Simulation summary

formula; space group; functional; predicted energy of the 5d–4f luminescence of Ce³⁺ [eV]
GdNa₂KI₆; C2, monoclinic; an estimate of Ce³⁺'s light (r2SCAN+U ΔSCF and a learned potential's force constants, scaled to measurement); 3.10
BaLaGaO4; P212121; an estimate of Ce³⁺'s light (PBEsol ΔSCF and a learned potential's force constants, scaled to measurement); 2.95